formula  space group  functional  cell volume per atom [Å^3/atom]  experimental value
TaWNb4  Cmmm, No. 65  OFR2  17  -
Ta2C  Fd-3m, No. 227  r2SCAN meta-GGA  14  Ta2C (P-3m1): volume = 13.77 Å³/atom (293 K, diffraction)